Simulation summary

Experimentally, K2PdF6 (P-3m1) has a formation enthalpy of -2040 kJ/mol (at 298 K, by solution calorimetry).
Task: estimate the r2SCAN+rVV10 result for potassium hexafluoropalladate(IV) [P-3m1].
Answer: ΔEf -2.4 eV/atom

Task: estimate the r2SCAN result for MoS2–WS2 alloy (5% WS2) doped with Ta to 10^16.8 cm⁻³, grown at 800 °C, anion share 0.85 and a hydrogen partial pressure of 10^−4 bar, with a post-growth anneal at 675 °C (remark: hydrogen from H2 or its compound with the anion, whichever gives it the lower chemical potential; an upper limit).
Answer: log₁₀(compensating charge density/cm⁻³) 12

Task: estimate the HSE (25% exact exchange in Si, 33% in Ge) defect energies in mass action result for as-grown Si:Ga (Ga concentration 10^20.3 cm⁻³, growth at 1200 °C).
Answer: log₁₀(p/cm⁻³) 20.30 and supersaturation (μ − μ_sat) 0.146 eV

Q: What does r2SCAN give for MoFeP [Pnma]?
A: The volume per atom is 12 Å³/atom.

Task: estimate the PBEsol result for a layer of AlGaPAs on +0%-strained Ga4PAs3, starting with the cation plane.
Answer: strain magnitude in the barrier 0.787 %

In experiments on TlSbTe2 (R-3m), the volume is 32.93 Å³/atom (diffraction).
Task: estimate the r2SCAN+rVV10 result for thallium antimony telluride [R-3m].
Answer: volume per atom 33 Å³/atom

Task: estimate the r2SCAN result for magnesium thioaluminate [I-4] (gap: HSE06, wavelength: 589, thickness: 500).
Answer: theoretical EP at the smallest direct gap 0.00 eV

Q: What does PBE give for the (100) surface plane of NaCl-type protactinium monocarbide?
A: The workfunction is 2.2 eV.